{"compound": "Lu2S3", "space_group": "R-3c", "system": "-2% uniaxial strain along [11-20]", "method": "optB88-vdW", "calculated lowest direct band-gap energy E_dir [eV]": 2.525}
{"compound": "rhombohedral ordered Ga₀.₇₅Al₀.₂₅P₀.₂₅As₀.₇₅", "space_group": "#160", "system": "(0001) plane strained biaxially by +1%", "method": "DFT (PBEsol)", "calculated lowest direct band-gap energy E_dir [eV]": 0.794}
{"compound": "tetragonal ordered In₀.₄Al₀.₆As", "space_group": "#119", "system": "under +0.75% shear between [100] and [001]", "method": "DFT (PBE)", "calculated lowest direct band-gap energy E_dir [eV]": 1.094}
{"compound": "monoclinic ordered In₀.₅Al₁.₅O₃", "space_group": "#8", "system": "(001) plane strained biaxially by +0.5%", "method": "HSE06@PBE", "calculated lowest direct band-gap energy E_dir [eV]": 4.988}
{"compound": "hexagonal sodium sulphide (Na₂S)", "space_group": "#194", "method": "GW (G₀W₀@PBE)", "calculated lowest direct band-gap energy E_dir [eV]": 3.081}
{"compound": "gallium(III) phosphide (GaP)", "method": "HSEsol", "calculated lowest direct band-gap energy E_dir [eV]": 2.457, "lab value": "smallest direct gap 2.78 eV (E0 end point of the alloy series)"}
{"compound": "cubic BiAgRbCsCl₆", "space_group": "#216", "method": "DFT (PBEsol)", "calculated lowest direct band-gap energy E_dir [eV]": 2.668}
{"compound": "ordered Mg₀.₅Cd₀.₅I₁.₂₅Cl₀.₇₅", "system": "2D sheet, under an in-plane biaxial strain of +1%", "method": "HSE06 hybrid DFT", "calculated lowest direct band-gap energy E_dir [eV]": 3.311}
{"compound": "rhombohedral lead metaniobate (PbNb₂O₆)", "space_group": "#146", "system": "(0001) plane strained biaxially by +0.5%", "method": "PBE0@PBE", "calculated lowest direct band-gap energy E_dir [eV]": 5.231}
{"compound": "orthorhombic ordered Sn₀.₅Si₀.₅O₂", "space_group": "#65", "method": "HSE06 hybrid DFT", "calculated lowest direct band-gap energy E_dir [eV]": 3.998}
{"compound": "β-TaNO", "system": "+0.75% [100] uniaxial strain", "method": "HSE06@PBE", "calculated lowest direct band-gap energy E_dir [eV]": 3.563, "lab value": "unstrained TaNO (P21/c): smallest direct gap 2.67 eV (powder, optical)"}
{"compound": "3R-MoSSe", "space_group": "#160", "method": "r2SCAN+rVV10", "calculated lowest direct band-gap energy E_dir [eV]": 1.752}
{"compound": "orthorhombic silicon disulfide", "system": "(001) plane strained biaxially by +2.4%", "method": "DFT-LDA", "calculated lowest direct band-gap energy E_dir [eV]": 2.861}
{"compound": "tetragonal Ga₂InP₃", "space_group": "#119", "system": "ε = -3.6% along [100], all other strain components zero", "method": "r2SCAN meta-GGA", "calculated lowest direct band-gap energy E_dir [eV]": 1.559}
{"compound": "hexagonal stannic oxide (SnO₂)", "space_group": "#180", "system": "at a pressure of 6 GPa", "method": "r2SCANh", "calculated lowest direct band-gap energy E_dir [eV]": 3.167, "lab value": "SnO2 (P42/mnm) at ambient pressure: band gap 3.5 eV (approximate)"}
{"compound": "FeSi-type ruthenium monosilicide", "method": "HSE06 hybrid DFT", "calculated lowest direct band-gap energy E_dir [eV]": 0.849, "lab value": "band gap 0.31 eV (activated resistivity)"}
{"compound": "tetragonal ordered Ba₀.₅Sr₀.₅TiO₃", "space_group": "#123", "system": "+1.2% [100] uniaxial strain", "method": "HSE06 hybrid DFT", "calculated lowest direct band-gap energy E_dir [eV]": 3.278, "lab value": "Ba0.5Sr0.5TiO3 (alloy, Pm-3m): smallest direct gap 3.96 eV (film, optical transmittance)"}
{"compound": "AlGa2P3O12", "space_group": "C2", "method": "HSE06@PBE", "calculated lowest direct band-gap energy E_dir [eV]": 6.666}
{"compound": "defect chalcopyrite cadmium thiogallate", "system": "+3% [100] uniaxial strain", "method": "rev-vdW-DF2", "calculated lowest direct band-gap energy E_dir [eV]": 2.020, "lab value": "unstrained CdGa2S4 (thiogallate, I-4): smallest direct gap 3.25 eV (300 K, forbidden transition, optical)"}
{"compound": "orthorhombic ordered CsGeBr₁.₅I₁.₅", "space_group": "#47", "system": "at a pressure of 1 GPa", "method": "HSE06@PBE", "calculated lowest direct band-gap energy E_dir [eV]": 0.925}
{"compound": "Ga2PAs", "space_group": "P3m1", "system": "+3% biaxial strain in the (0001) plane", "method": "GW (G₀W₀@PBE)", "calculated lowest direct band-gap energy E_dir [eV]": 0.900, "lab value": "GaP0.5As0.5 (alloy, F-43m): smallest direct gap 2.04 eV (polycrystal, 1e+17 carriers per cm³, 300 K, electroreflectance)"}
{"compound": "MgHfSi2O7", "space_group": "C2", "system": "+3% uniaxial strain along [010]", "method": "HSE06@PBE", "calculated lowest direct band-gap energy E_dir [eV]": 6.470}
{"compound": "InGaSe2", "space_group": "P3m1", "method": "r2SCAN+rVV10", "calculated lowest direct band-gap energy E_dir [eV]": 0.747}
{"compound": "beta-cristobalite silicon dioxide", "space_group": "#122", "system": "+1% biaxial strain parallel to (001), zero out-of-plane strain", "method": "GLLB-SC", "calculated lowest direct band-gap energy E_dir [eV]": 10.04, "lab value": "unstrained SiO2 (P42/mnm): optical gap 8.75 eV (single crystal, 290 K, optical absorption threshold)"}